First-principles data

| compound | space group | system | expt. | functional | remark | result |
|---|---|---|---|---|---|---|
| AlB8Mg3 | P6/mmm | - | - | PET-MAD-S 1.6 (machine-learned potential) | - | volume 9.1 Å³ per atom |
| AuBa2BrS2 | R-3m | - | - | DFT (LDA) | - | hole mass (harmonic mean over directions) 2.773 m_e |
| wurtzite BeO | - | uniaxial [1-100] strain of -3.6%, laterally clamped | unstrained BeO (bromellite, P63mc): band gap = 10.2 eV | hybrid DFT (HSE06) | - | calculated smallest direct gap 9.886 eV; hole mass (harmonic mean over directions) 1.045 m_e; energy relative to the unstrained cell 13.73 meV/atom; uniaxial stress, positive in tension -17.89 GPa |
| θ-Al2O3 | C2/m | +2.4% uniaxial strain parallel to [100] | - | mBJ | - | hole mass (harmonic mean over directions) 4.164 m_e |
| CGe4Si7 | P3m1 | at the lattice parameters of Sn4Si7C | - | r2SCAN+SOC | - | calculated band gap 0.00 eV |
| B4Mn | Pnnm | -0.75% uniaxial strain parallel to [001] | unstrained B4Mn (C2/m): volume = 7.33 Å³/atom (diffraction) | MACE-MPA-0 (machine-learned potential) | - | volume 7.2 Å³ per atom |
| Na2ThSb2 | P-3m1 | - | - | hybrid DFT (HSE06) | - | calculated smallest direct gap 1.602 eV |
| A15 Mo3Pt | Pm-3n | - | volume = 15.50 Å³/atom (diffraction) | DFT (r2SCAN) | - | volume 15.5 Å³ per atom |
| AlBr12In3 | C2 | - | - | optB88-vdW | - | calculated band gap 2.61 eV |
| CsEuTe2 | P63/mmc | - | - | PBEsol+SOC | - | density of states within about 0.2 eV of the Fermi level 1.389 states/eV per atom; largest spin moment on one atom 6.318 μB; largest orbital moment on one atom, in size 0.620 μB |
| BrSbSe | P3m1 | - | - | rev-vdW-DF2 | - | median energy of the optical transitions 3.248 eV |
| CdGeO3 | R-3c | - | - | hybrid DFT (HSE06) | - | calculated band gap 2.87 eV |
| Ba2LaO6Sb | Fm-3m | - | - | GAM | - | volume 16.7 Å³ per atom |
| F6NiRb | R-3m | at the lattice parameters of RbPdF6 | - | DFT (LDA) | - | density of states within about 0.2 eV of the Fermi level 0.900 states/eV per atom; spin polarisation near the Fermi level -79.12 %; largest spin moment on one atom 0.385 μB |
| Li2O | Pnma | -0.75% uniaxial strain along [001] | unstrained Li2O (Fm-3m): density = 2 g/cm³ (293 K) | hybrid DFT (HSE06) | - | lattice constant a 5.053 Å; lattice constant b 3.089 Å; lattice constant c 5.771 Å; density 2.203 g/cm³; mean distance to the nearest neighbour 1.933 Å; shortest distance from O to its first shell of neighbours 1.933 Å |
| Ca2HfO6Ti | I4/m | under an applied pressure of 6 GPa | - | GLLB-SC | - | calculated smallest direct gap 5.504 eV |
| Mn3WO6 | R-3 | -1% uniaxial strain along [11-20] | unstrained Mn3WO6 (Ni3TeO6-type, R3): ordered moment = 4.2 μB (for Mn, 5 K, neutron powder diffraction) | TASK | not the ground state | largest spin moment on one atom 4.594 μB |
| CS2 | Cmce | under an applied pressure of 4 GPa | - | rVV10 | - | volume 19.8 Å³ per atom |
| CuIrTi6 | I4/mmm | - | - | PET-MAD-S 1.6 (machine-learned potential) | - | bulk modulus 119 GPa |
| Al2Ga3InN6 | C222 | (001) biaxial strain, ε = -2% | - | SG4 | - | calculated band gap 1.76 eV |
| C4CrSiTi2 | P3m1 | at the lattice parameters of Ti2SiMoC4 | - | DFT (r2SCAN) | - | elastic constant C13 89.06 GPa; elastic constant C33 280.2 GPa; elastic constant C44 47.35 GPa; largest spin moment on one atom 1.920 μB; Poisson's ratio (Hill average) 0.304; longitudinal speed of sound in a polycrystal 8.214 km/s |
| Mn4TaTi3 | C2/m | - | - | AM05 | doubtful: it includes the strain energy of another functional's geometry | energy relative to the Pmmm order -2.527 meV/atom |
| Cu5Al6 | Immm | - | - | DFT (r2SCAN) | - | volume 13.6 Å³ per atom |
| Ag4Hg2SSeSi2Te6 | P1 | - | - | DFT (PBEsol) | - | density 6.401 g/cm³; mean distance to the nearest neighbour 2.491 Å; lattice constant a 7.435 Å; lattice constant b 7.453 Å; lattice constant c 8.684 Å; mean distance from the Hg site to its 4 nearest neighbours 2.805 Å |